Calculated properties

anatase-type ZrO2 [I41/amd] by HSE06 -> volume 14 A^3/atom [experimental value: ZrO2 (P21/c): volume = 11.73 Å³/atom (298 K, diffraction)]
Rh1 Sb2 [P21/c, #14], +2.4% uniaxial strain along [100] by PET-MAD-S 1.6 (machine-learned potential) -> volume 22 A^3/atom [experimental value: unstrained Rh1 Sb2 (P21/c): volume = 21.58 Å³/atom (diffraction)]
Cd1 Mg1 Se1 Te1 [R3m, #160], -1% biaxial strain in the (10-10) plane by PET-MAD-S 1.6 (machine-learned potential) -> volume 30 A^3/atom
Cd1 Hg2 S2 Se1 [R3m, #160], -0.75% biaxial strain in the (0001) plane by WC -> volume 26 A^3/atom
Nb2 Si3 Zr2 [C2/m, #12] by HISS -> volume 18 A^3/atom
Hf1 S1 Se1 [C2/m, #12], at 3 GPa by r²SCAN+D3(BJ) -> volume 22 A^3/atom
Cu1 Pt1 Zr4 [I422, #97] by OFR2 -> volume 19 A^3/atom
AgInS2 [R-3m], at 16 GPa by PET-MAD-S 1.6 (machine-learned potential) -> volume 17 A^3/atom [experimental value: AgInS2 (R-3m) at ambient pressure: volume = 19.76 Å³/atom (diffraction)]